DFT results

| crystal | symmetry | theory | result | observed |
|---|---|---|---|---|
| SrMgNi<sub>8</sub>Sn<sub>4</sub> | I422 | r²SCAN | perceptual lightness L* 72; CIELAB a* (+ red, − green) 0.00; b* 6; colour coordinate C* (CIELAB) 6 | - |
| Y<sub>3</sub>Mg<sub>3</sub>Pd<sub>2</sub>Al | P-62m | r²SCAN | plasma energy 3.76 eV; Fermi-surface rms average of v<sub>F</sub> 3.92 ×10⁵ m/s; interconnect figure of merit ρλ 15.4 ×10⁻¹⁶ Ω m²; min. plasma freq. 2.51 eV; maximum plasma frequency 5.45 eV; electrical resistivity times electron mean free path (ρ·λ) for transport along the best axis 7.76 ×10⁻¹⁶ Ω m² | - |
| CsCl-type MgAu | - | r²SCAN | V/N 17.5 Å^3/atom | volume = 17.31 Å³/atom (diffraction) |
| Sr<sub>2</sub>AgAl<sub>7</sub> | P-4m2 | r²SCAN | ρλ figure of merit along the worst transport axis 87.4 ×10⁻¹⁶ Ω m² | - |
| ReTc<sub>2</sub>Se<sub>4</sub> | P1 | r²SCAN | DOS(E<sub>F</sub>) 0.20 per eV per atom | - |
| In<sub>2</sub>USnBr<sub>8</sub> | P-1 | r2SCAN+U | magnitude of the U spin magnetic moment with spin-orbit coupling 1.86 μB; total spin moment (SOC included) 1.90 μB per formula unit | - |
| LaMn2O5 | Pbam | r2SCAN+U shifted to the HSE06 gap | threshold energy for direct absorption of 1 per micrometer 3.39 eV; theoretical absorption onset relative to the band gap 0.21 eV; threshold energy for direct absorption of 10 per micrometer 3.75 eV; direct optical absorption coefficient α at λ = 589 nm 0.00 per μm; ideal solar cell efficiency for a 0.5 μm thick absorber with direct absorption only 2.0 % | - |
| SrScZn<sub>2</sub>Ga<sub>2</sub> | P-3m1 | r²SCAN | ratio of absorption cross-section to particle volume for a small sphere suspended in water at wavelengths of 400 to 700 nm 16 μm²/μm³; ratio of absorption cross-section to particle volume for a small sphere suspended in water at wavelengths of 700 to 1350 nm 5.2 μm²/μm³ | - |